1. rubidium potassium phosphide (RbK5P2) [P3m1, trigonal], ε_biax = +0.75% in the (0001) plane: AK13 calculated minimum direct energy gap 3.785 eV
2. potassium silver phosphide (K3Ag3P2) [R-3m, rhombohedral], same cell size and shape as K3Ag3As2: DD-r²SCANH+SOC calculated minimum direct energy gap 2.184 eV
3. δ-GaSe [P63mc, hexagonal], uniaxially strained by +1% along [11-20]: RS-DDH calculated minimum direct energy gap 1.796 eV; vs measured: GaSe (P63mc): band gap = 2.3 eV (film, 3 layers, 77 K, scanning tunnelling spectroscopy)
4. BaGa2As2O7 [R32, rhombohedral]: HSE06 calculated minimum direct energy gap 5.544 eV
5. Sn2PbSiO8 [C2/m, monoclinic]: mBJ calculated minimum direct energy gap 1.817 eV
6. cadmium tin zinc oxide (Cd3Sn2ZnO6) [C2, monoclinic]: LDA calculated minimum direct energy gap 1.407 eV
7. silver cadmium indium sulfide (AgCd2InS4) [I-42m, tetragonal], under an applied pressure of 6 GPa: HSE06 calculated minimum direct energy gap 1.893 eV
8. Al2GaB2P5 [Cm, monoclinic]: HSE06 calculated minimum direct energy gap 1.158 eV
9. Zn5Se3STe [Cm, monoclinic]: GW (G₀W₀@HSE06) calculated minimum direct energy gap 2.557 eV
10. SnO [Pca21], at 2 GPa: HSE06 calculated minimum direct energy gap 2.776 eV; vs measured: SnO (P4/nmm) at ambient pressure: smallest direct gap = 2.5 eV
11. C2BiO3 [C2/m, monoclinic], biaxially strained by -2.4% in the (100) plane, cell otherwise fixed: r²SCAN+D3(BJ) calculated minimum direct energy gap 2.628 eV
12. potassium telluride (K2Te) [Cmcm, orthorhombic]: PBEsol calculated minimum direct energy gap 1.127 eV